| formula | functional | bulk modulus K [GPa] | expt. |
|---|---|---|---|
| rock-salt YbSe | MS2 | 58 | bulk modulus = 61 GPa (powder, high-pressure X-ray diffraction) |